Simulation summary

monoclinic Cs15AgPd8I16Cl32 in C2, #5 | HSEsol | formation energy: -1.19 eV per atom
Hg2AlBr5 in P21 | r2SCAN+rVV10 | bulk modulus: 9 GPa
monoclinic Pt4Bi3Sb5 in Pm, #6 | r2SCAN meta-GGA | density: 11.18 g/cm³ | energy above competing phases: 15 meV/atom | cohesive energy: 3.94 eV/atom | states at Fermi level: 0.30 per eV per atom
rhombohedral Ti7Ta2Sn2C6As2 in R-3m, #166 | r2SCAN meta-GGA | volume: 13.4 Å³ per atom
Sr12GeAs3N4 in P21/m | r2SCAN meta-GGA | formation energy: -0.98 eV per atom
cubic Lu3Sb5O12 in I-43m, #217 | HSE06 hybrid DFT | calculated least direct gap: 4.24 eV
TiO(SO4) in Pnma | the study of doping limits (r2SCAN, against HSE06's band edges) | p-type doping limit above the valence-band top: 2.18 eV | n-type doping limit below the conduction-band bottom: 0.31 eV
tetragonal Sc3Al2 in P4_2/mnm, #136 | DFT (PBEsol) | density: 3.04 g/cm³ | energy above competing phases: 49 meV/atom | states at Fermi level: 1.08 per eV per atom
tetragonal Nd2ThO4Te in P4/mmm, #123 | HSE06 with spin-orbit coupling where it matters, over all directions (remark: without spin-orbit coupling) | mean electron effective mass: 3.42 electron masses
orthorhombic MgNiCu2Sb2 in I2_12_12_1, #24 | r2SCAN+rVV10 | formation energy: -0.18 eV per atom
orthorhombic ScGaGe in Cmcm, #63 | r2SCAN meta-GGA | net magnetic moment: 0.00 μB per atom
BaYAgTe3 in Cmcm | r2SCAN+rVV10 | shear modulus: 21 GPa | Young's modulus: 53 GPa
hexagonal Cu3Sc2InO6 in P6_3/mcm, #193 | r2SCAN meta-GGA | net magnetic moment: 0.00 μB per atom
monoclinic BaCaPd3PtTl2In2 in Pm, #6, (001)-oriented surface | DFT (PBEsol) | surface energy: 0.76 J/m²
cubic Ag3Hg(AsO4)Te in P2_13, #198, neutral V(Ag), Ag-rich | r2SCAN meta-GGA | formation energy: 1.25 eV
monoclinic ScAu2In in P2/m, #10 | r2SCAN meta-GGA | net magnetic moment: 0.00 μB per atom
cubic GeTe in Fm-3m, #225 | r2SCAN meta-GGA | net magnetic moment: 0.00 μB per atom
monoclinic Na6SiO4(O2)2 in P2_1/m, #11 | r2SCAN meta-GGA (remark: the magnetic order is undecided) | net magnetic moment: 0.13 μB per atom
CsCl-type RhBe, compare: elements | RPBE | volume in RPBE: 10.95 Å³ per atom | formation energy in RPBE: -0.603 eV per atom
sulvanite-type Cu3TaS4 | HSEsol | volume: 20.6 Å³ per atom
Ta4Au2C3 in P-3m1 | r2SCAN meta-GGA | volume: 13.5 Å³ per atom
trigonal PbS2 in P-3m1, #164 | G0W0@r2SCAN (with r2SCAN's spin-orbit coupling added) | calculated least direct gap by G0W0 with spin-orbit coupling: 0.88 eV | calculated excess of the least direct gap over the band gap by G0W0 with spin-orbit coupling: 0.08 eV
cubic TiO2 in Pm-3m, #221 | r2SCAN meta-GGA | volume: 13.6 Å³ per atom [experiment: TiO2 (P42/mnm): volume = 10.41 Å³/atom (diffraction)]
trigonal KY14Zr7Ni14Si14Cl14 in P-3, #147 | r2SCAN+rVV10 | volume: 21.6 Å³ per atom
monoclinic Mg31SnTe24S8 in Cm, #8 | HSEsol | calculated band gap: 2.28 eV
Nd6Mg20In3 in R-3m | r2SCAN meta-GGA | shear modulus: 30 GPa | Young's modulus: 74 GPa
ReB4 in P63/mmc | r2SCAN meta-GGA | volume: 8.0 Å³ per atom
NiIrSi4 in Aea2 | r2SCAN meta-GGA | density: 7.34 g/cm³ | energy above competing phases: 55 meV/atom | cohesive energy: 5.50 eV/atom | states at Fermi level: 0.15 per eV per atom
orthorhombic ReRh in Pnma, #62 | r2SCAN meta-GGA | density: 17.08 g/cm³ | energy above competing phases: 21 meV/atom | cohesive energy: 6.59 eV/atom | states at Fermi level: 0.60 per eV per atom
cubic C in Fd-3m, #227, (111)-oriented surface | r2SCAN meta-GGA | surface energy: 6.17 J/m² [experiment: surface energy = 5.5 J/m² (diamond, (111) face, cleavage plane)]
monoclinic Ti3MoN5 in Cm, #8 | r2SCAN meta-GGA | formation energy: -1.42 eV per atom
B2 IrAl | r2SCAN meta-GGA | bulk modulus: 252 GPa